Simulation summary

* TiBaSO2 in P4/mmm: DFT-PBEsol computed band gap Eg 0.53 eV
* ZnSn3O4 in Pm-3m: RPBE computed band gap Eg 0.00 eV
* AlIn2AsSb2 in P3m1: DFT-r2SCAN (remark: doubtful) average DOS within approximately ±0.4 eV of the Fermi level 0.037 states/eV per atom
* CoSi2 in P-3m1, (11-20) surface, 5.6 Å film: DFT-PBE work function Φ 4.67 eV [observed: CoSi2 (Fm-3m): work function 4.77 eV (photoemission in ultrahigh vacuum)]
* W2S3Te in Pmn21: PBE+D3(BJ) (remark: doubtful) average electron effective mass 0.53 mₑ
* Ge5SiN8 in R-3m, C_N defect (next to 4 Ge), 1-in-16 replacement: DFT-PBE (remark: doubtful) total magnetic moment per cell 0.120 μ_B, highest spin moment of any atom 0.031 μ_B
* Ti in Fm-3m, (001) surface, 14.2 Å film: CHGNet 0.3.0 (machine-learned potential) surface energy 0.81 J m-2 [observed: Ti (phase not stated): mean surface energy 1.7 J/m² (high temperature, printed temperature unit doubtful)]
* TiCu4P2As2 in P4/mmm, S_P defect (4-fold site), 1-in-8 replacement: DFT-PBEsol lattice constant a 3.509 angstrom, c-axis lattice parameter 11.60 angstrom, ⟨dNN⟩ (dopant site, 4-fold coordination) 2.478 angstrom, per-atom volume change ΔV/V0 -0.093 %
* B1 CdO, Cu_i^× defect, 32-atom supercell, Cd-rich conditions: PW91 (remark: doubtful: it includes the strain energy of another functional's geometry) E_f 2.39 eV
* SnMg4SiO8 in F-43m, Si_Mg^× defect, 28-atom host supercell, chemical potentials taken from the elemental phases: DFT-PBE (remark: doubtful: the cell isn't fully relaxed) E_f 3.95 eV
* SnGe2S2O4 in P1: DFT-r2SCAN average electron effective mass 0.37 mₑ
* Sc3GaO6 in R-3, Vac_Sc^× defect (site 2 of 2), 40-atom host supercell, chemical potentials taken from the elemental phases: r2SCAN+rVV10 (remark: doubtful: it includes the strain energy of another functional's geometry) E_f 13.33 eV
* layered hexagonal AlN(10-10) surface in P63/mmc, film thickness 14.3 Å: revPBE+D3 E_vac − E_CBM 2.63 eV [observed: AlN (wurtzite, P63mc): electron affinity 1.9 eV (298 K)]
* Tl3AsSe2S in Cm: DFT-PBE (remark: doubtful: it includes the strain energy of another functional's geometry) formation energy -0.30 eV/atom
* Al3As2Sb(11-20) surface in P3m1, film thickness 6.2 Å: DFT-PBEsol average distance from each atom to its closest neighbor 2.486 angstrom, film thickness (nucleus to nucleus) 4.970 angstrom, shortest interatomic distance d_min 2.431 angstrom
* Hf3Zr3N8 in Imm2, Vac_Zr^× defect (6-fold site), supercell size: 28 atoms: DFT-PBE (remark: doubtful) total magnetic moment per cell 1.974 μ_B
* Hf4SnGeSi2O16 in P-4m2, neutral O vacancy (site 1 of 4), 24-atom cell: HSE06@PBE computed largest eigenvalue gap in the neighborhood of the Fermi level 2.586 eV, computed E_LUMO − E_HOMO 2.586 eV
* 2H-WS2 in P63/mmc, sheet, 3 layers: DFT-HSE06 E_vac − E_VBM 5.63 eV [observed: WS2 (R3m): ionisation energy 5.74 eV (film, 1 layer)]
* ZnMgO2(110) surface in P4/mmm, film thickness 4.2 Å: PET-OMAD-S (machine-learned potential) surface energy 0.82 J m-2
* C11b WSi2(101) surface, film thickness 12.0 Å: AM05 average DOS within approximately ±0.2 eV of the Fermi level 0.429 states/eV per atom
* Ta2O5 in Pbam: DFT (LDA) lattice constant a 5.630 angstrom, cell parameter along the b axis 11.74 angstrom, c-axis lattice parameter 3.525 angstrom, calculated density 6.299 g/cc, average distance from each atom to its closest neighbor 1.850 angstrom, mean nearest-neighbour (NN) distance of tantalum for a coordination number of 5 1.909 angstrom [observed: Ta2O5 (rhombic): density 8.2 g/cm³]
* Mn9Cu3CN2 in P-3m1: DFT-PBEsol (remark: doubtful) net spin moment 1.23 μ_B/atom
* Ni4GeSi(010) surface in Pmn21, film thickness 15.0 Å: BLYP average DOS within approximately ±0.2 eV of the Fermi level 0.571 states/eV per atom
* CuPt-ordered GaAlAs2 in R3m, (11-20) surface, 18.0 Å film: PW91 E_vac − E_CBM 4.11 eV